DFT results

When L21 ZnNi<sub>2</sub>Ge (under 6 GPa pressure) is calculated with RPBE (remark: without LO-TO splitting), the highest-frequency Γ mode without LO–TO splitting is 215 1/cm. We ran PBEsol+D3 on MgSnO2 in P4mm and found that its cell volume per atom is 16.6 A^3/atom. When Na5Mn4FeO10 in R-3m is calculated with DFT (r2SCAN), the largest local spin magnetic moment μ<sub>spin</sub> is 4.130 μB. We ran MACE-MPA-0 (machine-learned potential) on monoclinic Li<sub>6</sub>S<sub>2</sub>HI in C2 ((001) biaxial strain, ε = +3%) and found that its E<sub>strained</sub> − E<sub>unstrained</sub> is 5.120 meV/atom and its half-trace of the in-plane stress tensor (compression negative) is 1.446 GPa. When trigonal PtTiRb<sub>4</sub>Br<sub>12</sub> in P-3m1 ((0001) biaxial strain, ε = -0.8%) is calculated with DFT (PBEsol), the calculated electronic band gap is 1.25 eV. We ran DFT (PBE) on VTaC2 in P4/mmm and found that its B<sub>0</sub> is 308 GPa. When rhombohedral MgPbS<sub>2</sub> in R-3m is calculated with r2SCAN0, the calculated electronic band gap is 2.17 eV. When AuTe2I in #51 (biaxial ε∥ = -1%, (001) plane) is calculated with SevenNet-l3i5 (machine-learned potential), the cell volume per atom is 32.4 A^3/atom. When unstrained AuTe2I (Pmma) is measured, the volume is 30.24 Å³/atom (diffraction). We ran PBE+U on K3CuCrO4 in Cmcm and found that its net magnetic moment μ is 0.44 μB per atom. We ran DFT (PBEsol) on an ultrathin sheet of GaSbS<sub>3</sub> and found that its ionization potential is 5.93 eV. We ran DFT (PBEsol) on rhombohedral FeRuBi<sub>2</sub>O<sub>6</sub> in R3 (+1.6% [0001] uniaxial strain, lateral dimensions fixed) and found that its electronic DOS in a window of about ±0.2 eV centered on the Fermi energy is 0.704 states/eV per atom, its electron spin polarization in an energy window around E<sub>F</sub> is 18.28 % and its largest local spin magnetic moment μ<sub>spin</sub> is 3.618 μB. We ran DFT (PBE) on Ta4MoWCo2 in P4/mmm and found that its lattice constant a is 4.471 angstrom, its lattice parameter c is 6.326 angstrom, its ρ is 14.72 g/cc, its mean distance to the closest neighbouring atom is 2.737 angstrom, its shortest Mo nearest-neighbour distance is 2.736 angstrom and its longest Mo–X distance (X = first-shell neighbor) is 2.736 angstrom. When orthorhombic SnMnCu<sub>2</sub> in Ama2 (ε_[100] = +1.5%, uniaxial) is calculated with DFT (PBEsol) (remark: not the ground state), the lattice constant a is 4.327 angstrom, the lattice constant b is 9.416 angstrom, the lattice parameter c is 5.526 angstrom, the ρ is 8.873 g/cc, the mean distance to the closest neighbouring atom is 2.602 angstrom and the shortest Cu nearest-neighbour distance is 2.546 angstrom. When rhombohedral Al<sub>3</sub>LuO<sub>6</sub> in R3 (at the lattice parameters of GaAl<sub>3</sub>O<sub>6</sub>) is calculated with DFT (PBEsol), the mean distance to the closest neighbouring atom is 1.854 angstrom and the mean Lu-site bond distance (CN = 6) is 2.175 angstrom. We ran PET-OMAD-S+D3(BJ) (machine-learned potential) on trigonal PdK<sub>2</sub>C<sub>2</sub> in P-3m1 and found that its cell volume per atom is 22.2 A^3/atom. We ran optB88-vdW on TiZr5N6 in P-6m2 and found that its electronic DOS in a window of about ±0.4 eV centered on the Fermi energy is 0.306 states/eV per atom.